First-principles data

- H2SnWO6 (R-3): GGA-PBEsol density 7.474 g/cm³, mean distance to the nearest neighbour 1.551 Å, lattice constant a 4.659 Å, lattice constant c 14.20 Å, mean distance from the Sn site to its 6 nearest neighbours 2.080 Å
- 1T-NbSe₂ (P-3m1, no. 164): PBE+D3(BJ) formation energy -0.83 eV per atom
- monoclinic Hf₄PtCd (C2/m, no. 12): LDA (remark: doubtful: it includes the strain energy of another functional's geometry) formation energy -0.39 eV per atom
- Ti3Fe6Sn2C (P-3m1): PET-OMat-S (machine-learned potential) (remark: without LO-TO splitting) highest zone-center phonon frequency 410 cm⁻¹
- rock-salt LaP (Fm-3m): GGA-PBE shear modulus (Hill average) 45.08 GPa, Young's modulus (Hill average) 111.6 GPa, elastic constant C11 160.1 GPa, elastic constant C12 26.47 GPa, elastic constant C44 34.47 GPa
- rhombohedral ordered ScIn₀.₅Ga₀.₅Se₃ (R3, no. 146), -1% biaxial strain in the (0001) plane: GLLB-SC mean electron effective mass 0.50 electron masses
- TaNb2Co8Ni (Pmm2): r²SCAN (remark: doubtful: it includes the strain energy of another functional's geometry) formation energy -0.08 eV per atom
- rhombohedral ordered MgGe₀.₅Si₀.₅O₃ (R3, no. 146), R3 order with 12% unlike pairs: GGA-PBE mean electron effective mass 0.35 electron masses
- trigonal Ga₆TeS₂Se₃ (P321, no. 150), -2.4% biaxial strain in the (0001) plane: PBE+D3(BJ) strain normal to the (0001) plane 1.498 %
- VSnS₂Se₂, freestanding sheet, -1.5% uniaxial strain in its plane, at right angles to a shortest lattice vector: AM05 work function 5.50 eV
- NaFeO2 (C2/m), +2% biaxial strain in the (001) plane, other dimensions held: r²SCAN largest spin moment on one atom 4.064 μB [expt.: unstrained NaFeO2 (β, Pna21): ordered moment = 4.2 μB (for Fe, 290 K)]
- hexagonal TiO₂ (P6₂22, no. 180): PBE+D2 computed smallest direct gap 3.429 eV [expt.: TiO2 (anatase, I41/amd): smallest direct gap = 3.5 eV]
- triclinic Ca₄HfN₄ (P-1, no. 2), -2% biaxial strain in the (100) plane: PBE0@PBE computed band gap 2.99 eV
- orthorhombic FeMoAs₂ (Pmn2₁, no. 31), -1.5% biaxial strain in the (100) plane: PET-OMat-S (machine-learned potential) volume 15.3 Å³ per atom
- Sn4STe7, sheet, on the lattice of Mo4STe7: GGA-PBE density of states within about 0.2 eV of the Fermi level 0.488 states/eV per atom
- hexagonal IrCuAl₆ (P-6m2, no. 187), at 10 GPa: revPBE density of states within about 0.2 eV of the Fermi level 0.312 states/eV per atom
- tetragonal Ba₂PbSnO₆ (P4/mmm, no. 123): GGA-PBE lowest optical phonon at the zone centre (negative if imaginary) -119.3 cm⁻¹
- tetragonal AlCu (P4/mmm, no. 123), -1% biaxial strain in the (110) plane: GGA-PBEsol (remark: without LO-TO splitting) highest zone-center phonon frequency 285 cm⁻¹
- ordered InTe₀.₂₅Se₀.₂₅S₀.₅, freestanding sheet, +2% uniaxial strain in its plane, at right angles to a shortest lattice vector: HSE06@PBE computed band gap 1.97 eV
- Sr3AlAs3 (Cmce), -3% uniaxial strain along [100]: r²SCAN lattice constant a 18.64 Å, lattice constant b 6.672 Å, lattice constant c 12.79 Å, density 4.299 g/cm³, mean distance to the nearest neighbour 2.740 Å, shortest distance from Sr to its first shell of neighbours 3.089 Å [expt.: Sr3AlAs3 (Cmce): a = 19.149 Å (single crystal, 200 K, single-crystal X-ray diffraction, on the paper's own axes); unstrained Sr3AlAs3 (orthorhombic): density = 4.29 g/cm³ (200 K, from X-ray cell)]
- monoclinic YLuCl₆ (C2, no. 5), +0.5% uniaxial strain along [100]: PBE+D3(BJ) lowest optical phonon at the zone centre (negative if imaginary) 48.92 cm⁻¹
- rhombohedral NaAuC₂N₂ (R-3, no. 148), at 10 GPa: r²SCAN mean electron effective mass 0.05 electron masses
- orthorhombic BaSnZr₂O₆ (Pmm2, no. 25), -1% biaxial strain in the (001) plane: PET-MAD-S 1.6 (machine-learned potential) energy relative to the unstrained cell 2.265 meV/atom, mean in-plane stress, positive in tension -2.369 GPa
- cubic V₆FeAu (Pm-3, no. 200): SCAN volume 13.1 Å³ per atom
- MgNiZn (Imma), at 6 GPa: GGA-PBEsol volume 13.4 Å³ per atom
- monoclinic ZnSnO₃ (P2/c, no. 13), -3% biaxial strain in the (001) plane: HSEsol computed band gap 0.98 eV [expt.: unstrained ZnSnO3 (R-3): optical gap = 3.7 eV (at an unstated temperature, by optical absorption)]
- hexagonal Mg₂PBr (P-6m2, no. 187): HSE06@PBE computed band gap 1.62 eV
- hexagonal MoSeTe (P6₃mc, no. 186), -0.8% biaxial strain in the (0001) plane: PBE+D3(BJ) (remark: without LO-TO splitting) highest zone-center phonon frequency 324 cm⁻¹
- orthorhombic Mg₂Cu₃O₅ (Imm2, no. 44): MACE-MPA-0 (machine-learned potential) (remark: without LO-TO splitting) highest zone-center phonon frequency 534 cm⁻¹
- cubic HfPtSi (F-43m, no. 216): MS2 computed smallest direct gap 2.161 eV
- cubic MnNi₂In (Fm-3m, no. 225): GGA-PBE bulk modulus 134 GPa
- orthorhombic GaInAsBi (Pmm2, no. 25): GGA-PBEsol formation energy -0.04 eV per atom